Calculated properties

| Formula | Symmetry | Case | Theory | Remark | Result | measured |
|---|---|---|---|---|---|---|
| NaCl | - | (001) film, about 14 Å thick, with Ag for the outermost Na | PBEsol | - | nearest-neighbor distance averaged over all atoms 2.722 angstrom; z_max − z_min of the atomic positions 11.26 angstrom; distance from a substituted site to the nearest host atom in the film 2.642 angstrom | - |
| IrPdGe | P4/nmm, No. 129 | neutral Ge_Pd, 24-atom supercell, referenced to the pure elements | r2SCAN | doubtful: the cell's symmetry or starting geometry may have kept it from a lower structure | E_f -0.11 eV | - |
| BeGeAs2 | P3m1, No. 156 | neutral V_Be, 36-atom supercell, referenced to the pure elements | PBEsol | - | E_f 1.85 eV | - |
| AsP2N5 | Cm, No. 8 | - | PBEsol | - | ε(0) 11.2 | - |
| Cd3SSeTe | P3m1, No. 156 | neutral V_Cd (next to 3 S and 1 Se), periodic cell with 24 atoms | r2SCAN | - | avg. 1NN radial relaxation around the defect (+ outward, − inward) -0.034 angstrom; largest displacement magnitude among host-lattice atoms 0.223 angstrom | - |
| AuPS4 | I-4, No. 82 | - | r2SCAN | - | lattice parameter along the a axis 6.544 angstrom; c-axis length 6.455 angstrom | - |
| YMn2GeC (1 0 0) | Cmcm, No. 63 | 5.6 Å thick film | PBEsol | - | net spin moment 0.72 μ_B/atom | - |
| rutile germania | - | neutral V_O, periodic cell with 24 atoms | PBE+D3 | - | computed widest DOS gap near the Fermi level EF 1.510 eV; computed energy gap between occupied and unoccupied states 1.510 eV | undoped GeO2 (rutile, P42/mnm): band gap = 4.68 eV (10 K, optical absorption) |
| SrCaSi (0 1 0) | Pnma, No. 62 | 4.9 Å thick film | PBE | doubtful | computed VBM–CBM gap 0.42 eV | - |
| LaPdGa3 (1 0 0) | I-4m2, No. 119 | 8.5 Å thick film | PBE | doubtful: it includes the strain energy of another functional's geometry | γ_surf 1.07 J/m² | - |
| Al5P4As (1 0 0) | Imm2, No. 44 | 7.8 Å thick film | SCAN | doubtful: it includes the strain energy of another functional's geometry | γ_surf 1.02 J/m² | - |
| Ga3AlSb4 (0 1 0) | Cm, No. 8 | 10.8 Å thick film | PBEsol | - | ionization potential (IP) 4.59 eV | - |
| Ta3CN2 (0 1 0) | Amm2, No. 38 | 4.6 Å thick film | LDA | - | density of electronic states g(E) within roughly 0.2 eV on either side of the Fermi level 1.058 states/eV per atom | - |
| LiSiNO | Pca21, No. 29 | neutral V_N, periodic cell with 32 atoms | PBE | - | total spin moment per cell 1 Bohr magnetons; highest spin moment of any atom 0.067 Bohr magnetons | - |
| W4S3Se5 | P3m1, No. 156 | - | PBE | - | computed widest DOS gap near the Fermi level EF 0.766 eV; computed energy gap between occupied and unoccupied states 0.766 eV | - |
| niobium diselenide | - | ultrathin sheet | PBEsol | - | lattice parameter along the a axis 3.417 angstrom; z_max − z_min of the atomic positions 3.345 angstrom | - |